Task: estimate the PBE result for the (100) surface of WMoSi4 (C2/m) (7.9 Å film).
Answer: electronic DOS in a window of about ±0.2 eV centered on the Fermi energy 0.556 states/eV per atom

Task: estimate the rVV10 result for a sheet of PbO (P4/nmm) (1 layer).
Answer: EA 2.25 eV

Task: estimate the PBE result for a neutral Ru_Ni center in RuNi2AgAl4 (R-3m) (32-atom cell).
Answer: avg. 1NN radial relaxation around the defect (+ outward, − inward) 0.004 angstrom and greatest distance moved by any host atom 0.045 angstrom

Q: What does LAK give for Ga4SbAs2P (P-42m)?
A: The electron effective mass m* is 0.06 mₑ.

Q: What does r2SCAN give for the (0 1 0) facet of Ga3AlP2As2 (Cm) (5.9 Å film)?
A: The valence band maximum below the vacuum level is 5.49 eV.

Q: What does PBEsol give for the (10-10) facet of LuSc2N3 (P-3m1) (5.6 Å film)?
A: The average nearest-neighbour interatomic distance is 2.012 angstrom, the geometric slab thickness excluding atomic radii is 4.153 angstrom and the minimum interatomic distance is 1.972 angstrom.

Task: estimate the PBE result for an I_Se center (site 2 of 5) in Hf3ZrSe5Te3 (Pm) (1 in 10) (remark: doubtful: it includes the strain energy of another functional's geometry).
Answer: substitutional energy 0.45 eV

Q: What does PW91 give for the (0 1 0) facet of In6P3Sb2As (Cm) (13.0 Å film)?
A: The calculated direct gap Eg,dir is 0.709 eV.

Task: estimate the LDA result for the (11-20) facet of Cu2InGaO4 (P-3m1) (7.8 Å film).
Answer: calculated VBM–CBM gap 0.21 eV

Q: What does PBEsol give for the (1 0 0) facet of Si3C2Ge (I-4m2) (8.1 Å film)?
A: The surface formation energy is 1.35 J m-2.

Q: What does PBEsol give for the (0 1 0) facet of TiIrSi (Pnma) (5.8 Å film)?
A: The workfunction is 4.65 eV.

Task: estimate the r2SCAN result for Al3InGa2Te4S4 (Pm) (remark: doubtful: it includes the strain energy of another functional's geometry).
Answer: formation energy from the elements -0.55 eV atom⁻¹

Q: What does r2SCAN give for the (0 0 1) facet of rutile-type RuO2 (20.1 Å film)?
A: The electronic DOS in a window of about ±0.2 eV centered on the Fermi energy is 0.449 states/eV per atom.

Q: What does HSE06@PBE give for Zn6SSe3Te2 (P3m1)?
A: The calculated max. energy gap near EF is 1.119 eV and the calculated HOMO-LUMO energy gap ΔEHL is 1.119 eV.

Task: estimate the MACE-MPA-0 (machine-learned potential) result for AgNbO3 (R-3c).
Answer: atomic volume 13.8 Å3/atom
In experiments on AgNbO3 (Pbcm), the volume is 12.15 Å³/atom (292 K, diffraction).

Q: What does PBE give for Ga3AlO6 (Cm)?
A: The lattice parameter a is 12.31 angstrom, the b-axis lattice constant is 3.040 angstrom and the lattice constant c is 5.839 angstrom.